Computed values

Within PBEsol0, Sc2AlN3 (P21/m) is found to have a computed widest gap near the Fermi level of 2.167 eV and a computed gap between filled and empty levels of 2.167 eV. InGa2AlO6 (#146) was studied in HSE06@PBE, where its computed widest gap near the Fermi level equals 4.003 eV and its computed gap between filled and empty levels equals 4.003 eV. As measured, undoped Al4C3 (R-3m) has a band gap of 2.0 eV (approximate value). Within PBEsol, Zn at the Al position (site 1 of 2) in rhombohedral Al4C3 (#166) (1 in 16) is found to have a computed widest gap near the Fermi level of 0.979 eV and a computed gap between filled and empty levels of 0.000 eV. Within HSE06, N substituting for P (next to 2 Al and 2 Ga) in InGa2AlP4 (P-4m2) (1 in 16) is found to have a computed widest gap near the Fermi level of 1.565 eV and a computed gap between filled and empty levels of 1.565 eV. Measurements on undoped GaP0.5As0.5 (alloy, F-43m) find a band gap of 2.05 eV. Neutral O at an interstitial site in CuAu-ordered GaP0.5As0.5 (#115) (32-atom cell) was studied in LDA, where its computed widest gap near the Fermi level equals 1.080 eV and its computed gap between filled and empty levels equals 1.080 eV. A neutral Se-on-Sn antisite (site 3 of 4) in Sn4S7Se (P1) (24-atom cell) was studied in LDA, where its computed widest gap near the Fermi level equals 0.714 eV and its computed gap between filled and empty levels equals 0.714 eV. Experiment gives Ba2BiTaO6 (R-3) a band gap of 3.2 eV (film, 40 nm, optical absorption). Within HSE03, a neutral Ta vacancy in Ba2BiTaO6 (#148) (40-atom cell) is found to have a computed widest gap near the Fermi level of 1.543 eV, a computed gap between filled and empty levels of 0.000 eV and a largest spin moment on one atom of 0.087 μB. MgZnSSe (#156) was studied in PBE, where its computed widest gap near the Fermi level equals 1.821 eV and its computed gap between filled and empty levels equals 1.821 eV. Within HSE06@PBE, a neutral Se interstitial in Zr2Sn2S7Se (#8) (24-atom cell) is found to have a computed widest gap near the Fermi level of 0.720 eV and a computed gap between filled and empty levels of 0.720 eV. Within PBEsol, a neutral O vacancy (next to 1 Ge, 1 Si and 1 Sn) in SnGeSi2O8 (Cmmm) (24-atom cell) is found to have a computed widest gap near the Fermi level of 2.183 eV and a computed gap between filled and empty levels of 2.183 eV. A neutral O vacancy (site 2 of 3) in GeSi3O8 (Cmmm) (24-atom cell) was studied in LDA, where its computed widest gap near the Fermi level equals 2.776 eV and its computed gap between filled and empty levels equals 2.776 eV. In experiments on WSeS (P3m1), the optical gap is 1.84 eV (film, 1 layer, photoluminescence band centre). Within HSE06@PBE, a neutral Se interstitial in WSeS (#12) (24-atom cell) is found to have a computed widest gap near the Fermi level of 1.108 eV and a computed gap between filled and empty levels of 1.108 eV. Within PW91, CaC2-II (#15) is found to have a computed widest gap near the Fermi level of 1.885 eV and a computed gap between filled and empty levels of 1.885 eV. In the lab, undoped MgO (rock salt, Fm-3m) shows a band gap of 7.7 eV. Within AM05, Sb substituting for Mg in MgO (Fm-3m) (1 in 27) is found to have a computed widest gap near the Fermi level of 2.903 eV and a computed gap between filled and empty levels of 0.000 eV. Cu at the Be position in BeF2 (#180) (1 in 9) was studied in rSCAN, where its computed widest gap near the Fermi level equals 4.303 eV and its computed gap between filled and empty levels equals 2.424 eV. Within HSE06@PBE, a neutral Ge-on-Si antisite defect (site 2 of 3) in ordered Ge0.7Si0.3 (#8) (30-atom cell) is found to have a computed widest gap near the Fermi level of 1.002 eV and a computed gap between filled and empty levels of 1.002 eV.